Task: estimate the HSE06 hybrid DFT result for W<sub>2</sub>NbSi<sub>6</sub> (space group C222).
Answer: E<sub>f</sub> -0.41 eV atom⁻¹

Q: What does SevenNet-l3i5 (machine-learned potential) give for CrIr5 (space group P-62m)?
A: The E<sub>f</sub> is -0.17 eV atom⁻¹.

Q: What does AM05 give for SnAu (space group Pm-3m) (remark: doubtful: it includes the strain energy of another functional's geometry)?
A: The E<sub>f</sub> is -0.05 eV atom⁻¹.
When SnAu (P63/mmc) is measured, the formation enthalpy is -30.8 kJ/mol (solution calorimetry).

Task: estimate the PET-MAD-S 1.6+D3(BJ) (machine-learned potential) result for ordered Cs<sub>0.2</sub>K<sub>0.4</sub>Rb<sub>0.4</sub>F (space group C2/m).
Answer: E<sub>f</sub> -2.96 eV atom⁻¹

Q: What does r2SCAN meta-GGA give for InAl2As2Bi (space group P3m1)?
A: The E<sub>f</sub> is -0.32 eV atom⁻¹.

Task: estimate the r2SCAN+D3(BJ)-ATM result for BiAlZn<sub>2</sub>O<sub>6</sub> (space group R3) (remark: doubtful: it includes the strain energy of another functional's geometry).
Answer: E<sub>f</sub> -1.79 eV atom⁻¹

Q: What does DFT-LDA give for ScInRb<sub>2</sub>S<sub>4</sub> (space group P2/m) (remark: doubtful: it includes the strain energy of another functional's geometry)?
A: The E<sub>f</sub> is -1.43 eV atom⁻¹.

Q: What does r2SCAN meta-GGA give for Ru<sub>5</sub>Ta<sub>2</sub>W (space group Fmm2)?
A: The E<sub>f</sub> is -0.14 eV atom⁻¹.

Q: What does DFT-LDA give for Al<sub>5</sub>P<sub>3</sub>NSb (space group R3m) (remark: doubtful: it includes the strain energy of another functional's geometry)?
A: The E<sub>f</sub> is -0.48 eV atom⁻¹.

Q: What does r2SCAN meta-GGA give for RuLiAs<sub>2</sub>O<sub>6</sub> (space group R3) (remark: not the ground state; doubtful)?
A: The E<sub>f</sub> is -1.26 eV atom⁻¹.

Q: What does MS0 give for ordered LiInS<sub>1.5</sub>Se<sub>0.5</sub> (space group C2) (remark: doubtful: it includes the strain energy of another functional's geometry)?
A: The E<sub>f</sub> is -1.03 eV atom⁻¹.

Q: What does SCAN give for PtZrSi (space group Pnma) (remark: doubtful: it includes the strain energy of another functional's geometry)?
A: The E<sub>f</sub> is -1.36 eV atom⁻¹.

Task: estimate the BEEF-vdW result for Zn<sub>3</sub>SSe<sub>2</sub> (space group Immm).
Answer: E<sub>f</sub> -0.44 eV atom⁻¹

Task: estimate the PET-OMat-S (machine-learned potential) result for BeGeN2 (space group I-42d).
Answer: E<sub>f</sub> -0.68 eV atom⁻¹

Q: What does PET-OMAD-S (machine-learned potential) give for In3Ga3PAs5 (space group Pmm2)?
A: The E<sub>f</sub> is -0.24 eV atom⁻¹.

Task: estimate the vdW-DF-cx result for AuPtAg<sub>10</sub> (space group Fmmm).
Answer: E<sub>f</sub> -0.01 eV atom⁻¹